Simulation summary

r2SCAN meta-GGA gives beta-Sn3N4 in P63/m a theoretical energy band gap of 0.30 eV. In the lab, Sn3N4 (Fd-3m) shows a band gap of 1.6 eV (powder, soft X-ray absorption and emission spectroscopy).
GW (G₀W₀@PBE) predicts that BaPbTi2O6 in Fm-3m has a theoretical energy band gap of 3.26 eV.
DFT (PBE) gives AuSn in Pnma a theoretical energy band gap of 0.00 eV. In experiments on AuSn (B8_1, P63/mmc), the band gap is 0 eV (a metal, no gap).
GW (G₀W₀@PBE) gives tetragonal hafnium silicate in I-4m2 (on the lattice of HfTiO4) a theoretical energy band gap of 5.07 eV. When unstrained HfSiO4 (amorphous) is measured, the band gap is 6.0 eV.
r2SCAN meta-GGA gives trigonal MgGeO2 in P3m1 a theoretical energy band gap of 1.65 eV.
DFT (PBE) predicts that tetragonal In6Au6Zr3Hf in I-42m (-2.4% biaxial strain in the (001) plane, other dimensions held) has a theoretical energy band gap of 0.00 eV.
r2SCAN meta-GGA gives rhombohedral InSc6N7 in R-3m (+2.25% uniaxial strain along [11-20]) a theoretical energy band gap of 0.64 eV.
mBJ predicts that wurtzite AlN in P63mc (+3.6% uniaxial strain along [11-20]) has a theoretical energy band gap of 4.95 eV. Measurements on unstrained AlN (wurtzite, P63mc) find a band gap of 6.2 eV (300 K, direct).